DFT results

Q: What does optB86b-vdW give for Mg2Al2S3Te2 [P-3m1, #164]?
A: The cell volume per atom is 24 Å³/atom.

Q: What does DFT-r2SCAN give for RbScGeBr2Cl4 [C2, #5]?
A: The cell volume per atom is 33 Å³/atom.

Task: estimate the DFT-PBEsol result for ordered MgSn0.5Ge0.5O3 [C2/m, #12].
Answer: cell volume per atom 10 Å³/atom

Q: What does DFT-HSE06 give for Cd4Hg2STe5 [P3m1, #156] (under biaxial strain of -2% in the (0001) plane)?
A: The cell volume per atom is 33 Å³/atom.

Task: estimate the GFN1-xTB (tight binding) result for ordered Ga0.75Al0.25P0.75As0.25 [R3m, #160].
Answer: cell volume per atom 22 Å³/atom

Task: estimate the PET-OMat-S (machine-learned potential) result for Al2NP [R3m].
Answer: cell volume per atom 15 Å³/atom

Q: What does DFT-PBEsol give for CuScCl4 [I-4, #82]?
A: The cell volume per atom is 26 Å³/atom.

Q: What does r2SCAN+D3(BJ)-ATM give for ordered Cd0.4Zn0.6S0.6Se0.4 [Imm2, #44] (under biaxial strain of +2% in the (010) plane)?
A: The cell volume per atom is 23 Å³/atom.

Q: What does DFT (LDA) give for YZr2Ni [P4mm, #99]?
A: The cell volume per atom is 20 Å³/atom.

Q: What does DFT (LDA) give for Sr2Au2ZnSi5 [Amm2, #38] (uniaxial [100] strain of +0.5%)?
A: The cell volume per atom is 19 Å³/atom.

Task: estimate the PET-OMAD-S (machine-learned potential) result for Ga4PAs2Sb [R3m].
Answer: cell volume per atom 23 Å³/atom

Q: What does DFT-PBEsol give for W3Ir [Pm-3n, #223]?
A: The cell volume per atom is 15 Å³/atom.

Q: What does DFT-r2SCAN give for LaBiO2Se [P21/m]?
A: The cell volume per atom is 21 Å³/atom.

Task: estimate the PET-OMat-S (machine-learned potential) result for Be2Cd3S3Te2 [R3m, #160].
Answer: cell volume per atom 25 Å³/atom

Task: estimate the DFT-HSE06 result for RbLiHgF6 [P312, #149].
Answer: cell volume per atom 18 Å³/atom

Task: estimate the WC result for Y2PdZnO6 [R-3, #148].
Answer: cell volume per atom 12 Å³/atom

Task: estimate the DFT-r2SCAN result for Lu2ZnIn [I4/mmm, #139].
Answer: cell volume per atom 23 Å³/atom

Task: estimate the SevenNet-l3i5 (machine-learned potential) result for silicon diselenide [P6322, #182].
Answer: cell volume per atom 35 Å³/atom
In experiments on SiSe2 (Ibam), the volume is 28.25 Å³/atom (diffraction).

Task: estimate the DFT-HSE06 result for ScInZnSe3 [Cmcm, #63] (under biaxial strain of +2% in the (010) plane).
Answer: cell volume per atom 26 Å³/atom

Q: What does DFT-PBEsol give for AlBP2 [R3m, #160] (P = 8 GPa)?
A: The cell volume per atom is 15 Å³/atom.

Q: What does SCAN give for HfAlC2 [P4/mmm] (+1.2% uniaxial strain along [001])?
A: The cell volume per atom is 11 Å³/atom.

Task: estimate the DFT (LDA) result for HgCd2STe2 [C2].
Answer: cell volume per atom 26 Å³/atom

Q: What does DFT-r2SCAN give for CoPdSi [F-43m, #216]?
A: The cell volume per atom is 14 Å³/atom.

Q: What does DFT-HSE06 give for Al6TeO12 [R-3]?
A: The cell volume per atom is 9 Å³/atom.